Calculated properties

We ran r2SCAN+rVV10 on BiInNbTe<sub>5</sub> [#143] (remark: the magnetic order is undecided) and found that its magnetization M is 0.05 μB/atom. When CoBTe<sub>3</sub> [#129] is calculated with r2SCAN+rVV10, the mean atomic volume is 22.7 A^3/atom. When the Hf<sub>2</sub>Si(013) surface [#62] is calculated with r2SCAN meta-GGA, the vacuum work function is 3.73 eV. We ran r2SCAN meta-GGA on Mg<sub>2</sub>Mn<sub>2</sub>GeSi [#99] and found that its shear modulus of elasticity is 47 GPa and its Young's modulus is 115 GPa. We ran r2SCAN meta-GGA on SrCrSnAs<sub>2</sub> [#12] and found that its mass density is 5.33 g/cm^3, its E<sub>hull</sub> (compound itself excluded from the hull) is 63 meV/atom, its cohesive energy (E<sub>coh</sub>) is 3.49 eV/atom and its DOS(E<sub>F</sub>) is 0.27 per eV per atom. In the lab, CrSBr (Pmmn) shows an ordered moment of 3.09 μB (for Cr, at 1.8 K, by neutron diffraction, on a powder). In the lab, CrSBr (orthorhombic layered van der Waals, Pmmn) shows a saturation moment per atom of 0.9167 μB (single crystal, in a saturating field, magnetization). When CrSBr [#164] is calculated with r2SCAN+rVV10 (remark: the magnetic order is undecided), the largest atom-resolved magnetic moment is 2.80 μB, the saturation magnetization is 0.55 T and the energy by which FM order is favored over the best competing order is 0.2 meV per magnetic atom. We ran r2SCAN+U on IrVO<sub>3</sub> [#2] (remark: the magnetic order is undecided) and found that its magnetization M is 0.21 μB/atom. When MgCoPdO<sub>3</sub> [#10] (spin polarisation off) is calculated with r2SCAN+U, the mean atomic volume is 10.0 A^3/atom. When Sr<sub>2</sub>MoO<sub>5</sub> [#12] is calculated with r2SCAN meta-GGA, the mass density is 5.42 g/cm^3 and the cohesive energy (E<sub>coh</sub>) is 5.76 eV/atom. We ran r2SCAN meta-GGA on CaZr<sub>5</sub>C<sub>3</sub> [#2] and found that its calculated band gap is 0.00 eV. When Cs<sub>3</sub>Bi<sub>2</sub>Cu<sub>3</sub>S<sub>6</sub> [#14] is calculated with r2SCANh, the calculated band gap is 1.31 eV. When PdSi<sub>6</sub> [#12] is calculated with r2SCAN meta-GGA, the mass density is 3.38 g/cm^3, the E<sub>hull</sub> (compound itself excluded from the hull) is 36 meV/atom, the cohesive energy (E<sub>coh</sub>) is 4.70 eV/atom and the DOS(E<sub>F</sub>) is 0.11 per eV per atom. In experiments on AgTaS3 (phase not stated), the density is 6.82 g/cm³ (orthorhombic, layered). We ran r2SCAN meta-GGA on AgTaS<sub>3</sub> [#63] and found that its mass density is 6.87 g/cm^3, its E<sub>hull</sub> (compound itself excluded from the hull) is 12 meV/atom, its cohesive energy (E<sub>coh</sub>) is 4.71 eV/atom and its DOS(E<sub>F</sub>) is 0.01 per eV per atom. We ran r2SCAN meta-GGA on Ag<sub>3</sub>InHfO<sub>5</sub> [#157] and found that its magnetization M is 0.00 μB/atom. We ran r2SCAN+rVV10 on SbCNS3F6 [P-1] and found that its mass density is 3.18 g/cm^3, its E<sub>hull</sub> (compound itself excluded from the hull) is 87 meV/atom and its cohesive energy (E<sub>coh</sub>) is 3.85 eV/atom. We ran r2SCAN meta-GGA on the (311) surface of FeGe2 [Fm-3m] and found that its vacuum work function is 4.57 eV. When Ba<sub>4</sub>CuAlSb<sub>4</sub> [#23] is calculated with r2SCAN+rVV10, the mean atomic volume is 35.4 A^3/atom. When YZr2Te3 [Amm2] is calculated with r2SCAN+rVV10, the mean atomic volume is 25.6 A^3/atom. We ran r2SCAN meta-GGA on NaCuHfS<sub>3</sub> [#63] and found that its shear modulus of elasticity is 20 GPa and its Young's modulus is 53 GPa. We ran r2SCAN meta-GGA on the CrRu<sub>6</sub>Ga<sub>4</sub>Al(010) surface [#71] and found that its vacuum work function is 4.67 eV. We ran r2SCAN+U, by a search for non-collinear orders on KSrTiOsO6 [F-43m] and found that its net magnetic moment (non-collinear calculation) is 0.00 μB per formula unit. When Zr<sub>2</sub>TiO<sub>6</sub> [#13] is calculated with r2SCAN meta-GGA, the calculated direct gap E<sub>g</sub>^dir is 3.64 eV. When the MnPdF<sub>4</sub>(01-12) surface [#148] is calculated with r2SCAN+U, the surface energy γ is 0.72 J m-2. When Hg<sub>4</sub>PoTe<sub>3</sub> [#152] is calculated with r2SCAN+rVV10, the formation enthalpy is -0.12 eV/atom.